First-principles data

HSE06+D3 run on V2Pd3S8 [No. 164], sheet, 3 layers finished: computed lowest direct band-gap energy E_dir = 2.396 eV
HSE06 run on RbBeI3 [C2/m] finished: computed lowest direct band-gap energy E_dir = 4.978 eV
HSEsol+SOC run on Cs3IrF6 [C2/m], (010) surface, 6.4 Å film finished: computed lowest direct band-gap energy E_dir = 2.789 eV
HSE06 run on Na5InS4 [P21/m], (001) surface, 15.6 Å film finished: computed lowest direct band-gap energy E_dir = 3.216 eV
PBEsol run on NbAgCs2S4(010) surface [No. 70], 7.0 Å film finished: computed lowest direct band-gap energy E_dir = 2.256 eV
HSE06 run on ordered Mg0.25Zn0.75O(100) surface [No. 139], 6.4 Å film finished: computed lowest direct band-gap energy E_dir = 3.395 eV; vs measured: Mg0.25Zn0.75O (alloy, wurtzite, P63mc): band gap 3.8 eV (film, 300 K, optical absorption)
r²SCAN+rVV10 run on CdTlSbBr6(11-20) surface [No. 149], 10.7 Å film finished: computed lowest direct band-gap energy E_dir = 2.895 eV
HSE06 run on Rb3CoH6 [Fm-3m], (110) surface, 8.9 Å film finished: computed lowest direct band-gap energy E_dir = 2.720 eV